Simulation summary

Formula  Symmetry  measured  Theory  Remark  top zone-centre optical mode [1/cm]
K3NpO4(O2)  P21/c  -  DFT (r2SCAN)  without LO-TO splitting  887
LiAlTe2  I-42d  -  r²SCAN+rVV10  without LO-TO splitting  343
Ca3WO6  C2/m  Ca3WO6 (P21/c): highest zone-centre phonon = 810 cm⁻¹ (polycrystal, Raman)  DFT (r2SCAN)  has imaginary modes; without LO-TO splitting  825
MgRu2O6  P42/mnm  -  DFT (r2SCAN)  without LO-TO splitting  767
orthorhombic MnScAlS4  Imma  -  DFT (r2SCAN)  without LO-TO splitting  415
trigonal AlSnO3  P-31m  -  DFT (r2SCAN)  without LO-TO splitting  769
monoclinic CrNbS5  P21/m  -  r²SCAN+rVV10  without LO-TO splitting  526
rutile MnO2  -  MnO2 (lambda, delithiated spinel, Fd-3m): highest zone-centre phonon = 640 cm⁻¹ (powder, ex situ Raman mapping)  r²SCAN+U  without LO-TO splitting  800
rhombohedral Cu2Cr3TiS8  R-3m  -  DFT (r2SCAN)  without LO-TO splitting  393
perovskite SrTaO2N  I4/mcm  -  DFT (r2SCAN)  has imaginary modes; without LO-TO splitting  916
Ag2MgInF7 weberite  -  -  DFT (r2SCAN)  has imaginary modes; without LO-TO splitting  561
trigonal CaZrRuO6  P-31c  -  DFT (r2SCAN)  without LO-TO splitting  691
monoclinic MgMnGe2O6  C2/c  -  r²SCAN+U  without LO-TO splitting  845
pseudobrookite-type MgTi2O5  -  highest zone-centre phonon = 784 cm⁻¹ (at room temperature, by Raman spectroscopy, on a powder)  DFT (r2SCAN)  without LO-TO splitting  790
tetragonal FePdO4  I41md  -  r²SCAN+U  without LO-TO splitting  700
Sn3(AsO4)F3  R3  -  DFT (r2SCAN)  has imaginary modes; without LO-TO splitting  848
orthorhombic Ag2PSe4  Cmcm  -  DFT (r2SCAN)  without LO-TO splitting  455
monoclinic Ba2CdBr6  P21/c  -  r²SCAN+rVV10  without LO-TO splitting  171
hexagonal NaNbSe2  P63/mmc  -  DFT (r2SCAN)  without LO-TO splitting  309
NaNi(SO4)F  C2/c  -  r²SCAN+U  without LO-TO splitting  1148
monoclinic Ge2SiS4  P21/c  -  r²SCAN+rVV10  without LO-TO splitting  570
La2TeS2  Immm  -  r²SCAN+rVV10  without LO-TO splitting  269
tetragonal Na5Dy4Si4O16F  I-4  -  DFT (r2SCAN)  without LO-TO splitting  978
tetragonal LaVO4  I41/amd  LaVO4 (monazite, P21/c): highest zone-centre phonon = 881 cm⁻¹ (infrared)  DFT (r2SCAN)  without LO-TO splitting  883